Simulation summary

compound  symmetry  case  theory  remark  result  expt.
WSO$_6$  P4/mmm  -  DFT (PBEsol)  -  ΔE$_f$ -1.01 eV per atom  -
Zn$_5$S$_4$Te  I$\bar{4}$m2  -  DFT (PBEsol)  -  hole effective mass (harmonic mean over directions) 0.452 m₀  -
NiFe  Pm-3m  -  DFT (PBE)  -  electronic DOS in a window of about ±0.2 eV centered on the Fermi energy 1.552 states/eV per atom; mean Fermi speed 2.675 10⁵ m/s; spin polarization near the Fermi level -78.75 %; maximum atom-resolved spin moment 2.745 μB  Fe0.5Ni0.5 (alloy, Fm-3m): ordered moment = 2.54 μB (single crystal, for Fe, 300 K, disordered, neutron scattering)
Ga$_2$Al$_2$Sb$_3$P  P3m1  -3% equibiaxial strain in (0001)  hybrid DFT (HSE06)  doubtful: it includes the strain energy of another functional's geometry  strain energy per atom 29.00 meV/atom  -
PbZrO$_3$  Amm2  -  DFT (PBEsol)  -  cell length a 4.118 Å; lattice parameter b 5.864 Å; c-axis length 5.995 Å; calculated density 7.947 g/cm³; mean nearest-neighbor separation 2.097 Å; distance from lead to the closest atom in its first coordination shell 2.356 Å  a = 4.134, b = 5.89, c = 5.897 Å (diffraction, on the paper's own axes); PbZrO3 (Pbam): density = 8.3 g/cm³
CuH$_2$N  I$\bar{4}$  at 2 gigapascals  DFT (r2SCAN)  -  electron effective mass 1.49 m₀  -
Ga$_6$PN$_5$  P31m  +1.5% (0001) biaxial strain, out-of-plane dimension fixed  PBE+D2  -  theoretical electronic band gap 1.25 eV  -
Hg$_2$SSe  P3m1  -2.4% equibiaxial strain in (0001)  PET-MAD-S 1.6 (machine-learned potential)  -  strain energy per atom 7.878 meV/atom; average in-plane normal stress (+ tensile, − compressive) -1.893 GPa  -